With rVV10, we obtain for a sheet of monoclinic WMoTe4 (C2/m) (number of layers: 4) a nearest-neighbor distance averaged over all atoms of 2.765 Å, a thickness t measured between outermost atomic centres of 25.03 Å and an average layer spacing d_avg of 7.124 Å. Calculations on monoclinic B2NAs (Cm) with DFT (PBEsol) yield a density of states within about 0.4 eV of the Fermi energy of 0.051 states/eV per atom. Calculations on tetragonal FeLaSi(1 0 0) surface (P4/nmm) (thickness t = 6.1 Å) with DFT (PBEsol) (remark: doubtful) yield a vacuum work function of 2.8 eV. Experiment gives FeLaSi (P4/nmm) a work function of 3.2 eV (powder). With DFT (PBEsol), we obtain for Ag substituting for Au (2-fold site) in Au2P3 (C2/m) (1 in 12) a computed gap between the highest occupied and lowest unoccupied levels of 0.000 eV. With DFT (PBEsol), we obtain for tetragonal Ga5CoY (P4/mmm) a density of states within about 0.4 eV of the Fermi energy of 0.345 states/eV per atom. Calculations on a sheet of 2H-WSSe (P63mc) (1 layer) with DFT (PBE) (remark: doubtful) yield a m_e* of 0.64 m_0. With PET-OMAD-S (machine-learned potential), we obtain for cubic ZnY2Se4 (Fd-3m) a bulk modulus K of 57 GPa. With MACE-MPA-0 (machine-learned potential), we obtain for tetragonal Cd2Cu3Co3N2 (P-4m2) a bulk modulus K of 139 GPa. Calculations on rhombohedral NbTaC2(10-10) surface (R-3m) (thickness t = 3.6 Å) with r2SCAN meta-GGA yield a density of states within about 0.2 eV of the Fermi energy of 0.452 states/eV per atom. Calculations on a sheet of WMo2Se3Te3 with DFT (PBE) (remark: doubtful) yield an EA of 4.2 eV. With PBE+D3, we obtain for neutral H at an interstitial site (H(i)) in wurtzite GaP (P6_3mc) (periodic cell with 36 atoms) a computed largest energy gap near the Fermi level of 1.126 eV and a computed gap between the highest occupied and lowest unoccupied levels of 0.000 eV. As measured, GaP (wurtzite, P63mc) has a band gap of 2.13 eV (nanostructure, 4 K). With HSE06@PBE, we obtain for the (0001) surface of K3Sb (P63/mmc) (21.4 Å film) a computed band-gap energy of 1.0 eV. As measured, K3Sb (hexagonal, P63/mmc) has a band gap of 1.1 eV (n-type photocathode). With HSE06@PBE, we obtain for rhombohedral YKS2 (R-3m) a computed band-gap energy of 3.4 eV. When YKS2 (R-3m) is measured, the band gap is 4.01 eV (doped, band edge in photoluminescence excitation). With rev-vdW-DF2, we obtain for a sheet of GeBiSbTe4 (R3m) (2 layers) (remark: doubtful) an ionization potential (IP) of 4.9 eV. With PET-OMat-S (machine-learned potential), we obtain for monoclinic Li4AsP3Se8 (Cm) a transverse elastic wave velocity in the polycrystal of 1.859 km s⁻¹ and an elastic Debye temperature θ_D of 218.6 K. Calculations on β-SbO2(1 1 0) surface (thickness t = 7.9 Å) with PBE+D3(BJ) yield a vacuum work function of 6.3 eV.